Calculated properties

With r²SCAN+rVV10, we obtain for cubic silver tantalum sulfide Ag$_{3}$TaS$_{4}$ (space group P$\bar{4}$3m, cubic) a volume of 27.2 Å³/atom. With HSE06+D3, we obtain for MoSeS (space group P-3m1) a volume of 17.9 Å³/atom. Calculations on cubic ordered In$_{0.125}$Ga$_{0.875}$Sb (space group F$\bar{4}$3m, cubic) with HSE06+D3 yield a volume of 28.3 Å³/atom. Calculations on orthorhombic Ti-Bi compound Ti$_{63}$Bi (space group Fmm2, orthorhombic) with r2SCAN yield a volume of 17.4 Å³/atom. Calculations on Bi2Sn3Se6 (space group R-3m) with HSE06 yield a volume of 28.8 Å³/atom. Calculations on cubic Ba-Hg-Bi compound BaHg$_{2}$Bi (space group Fm$\bar{3}$m, cubic) with r²SCAN+rVV10 yield a volume of 30.4 Å³/atom. With r2SCAN, we obtain for monoclinic lithium indium tungstate (LiInW$_{2}$O$_{8}$) (space group C2/c, monoclinic) a volume of 11.5 Å³/atom. Experimentally, it has a volume of 11.47 Å³/atom (293 K, diffraction). Calculations on Tc7Fe3 (space group P21) with r2SCAN yield a volume of 13.5 Å³/atom. Calculations on orthorhombic copper chromate (CuCrO$_{4}$) (space group Cmcm, orthorhombic) with PBEsol yield a volume of 11.5 Å³/atom. With r²SCANh, we obtain for monoclinic PbBe$_{15}$Te$_{8}$S$_{8}$ (space group C2, monoclinic) a volume of 19.1 Å³/atom. Calculations on triclinic VS$_{4}$I (space group P$\bar{1}$, triclinic) with r2SCAN yield a volume of 27.6 Å³/atom. Calculations on In5SnSb3Te (space group P1) with HSE06+D3 yield a volume of 33.9 Å³/atom. With r2SCAN, we obtain for orthorhombic La-Pt-Sn compound La$_{3}$PtSn (space group Pnma, orthorhombic) a volume of 31.4 Å³/atom. Calculations on triclinic Sr$_{16}$CrSi$_{7}$O$_{32}$ (space group P1, triclinic) with r²SCAN0 yield a volume of 13.9 Å³/atom. With r²SCAN+rVV10, we obtain for monoclinic iron aluminum bismuth antimonide FeAl$_{31}$Bi$_{16}$Sb$_{16}$ (space group C2, monoclinic) a volume of 30.4 Å³/atom. Calculations on monoclinic chromium tantalum selenide CrTaSe$_{5}$ (space group P2$_{1}$/m, monoclinic) with r²SCAN+rVV10 yield a volume of 21.6 Å³/atom. Calculations on Y3Pd5 (space group P-62m) with r²SCAN+rVV10 yield a volume of 19.9 Å³/atom. Calculations on monoclinic La$_{3}$B$_{2}$N$_{3}$ (space group P2/m, monoclinic) with r2SCAN yield a volume of 15.8 Å³/atom. With r2SCAN, we obtain for monoclinic copper scandium oxide Cu$_{3}$ScO$_{6}$ (space group C2/m, monoclinic) a volume of 11.8 Å³/atom. Calculations on cubic strontium nitride (Sr$_{3}$N$_{2}$) (space group Ia$\bar{3}$, cubic) with r²SCANh yield a volume of 22.9 Å³/atom. Calculations on tetragonal sodium zinc phosphide NaZnP (space group P4/nmm, tetragonal) with r2SCAN yield a volume of 18.6 Å³/atom. Calculations on tetragonal zirconium silicon telluride (ZrSiTe) (space group P4/nmm, tetragonal) with r²SCAN+rVV10 yield a volume of 22.4 Å³/atom. Experimentally, ZrSiTe (P4/nmm) has a volume of 21.66 Å³/atom (295 K, diffraction). With r²SCAN+rVV10, we obtain for ZrFeSi (space group Pnma) (no spin) a volume of 14.6 Å³/atom. With r2SCAN, we obtain for Hf2CdBi2 (space group I4/mmm) a volume of 26.1 Å³/atom.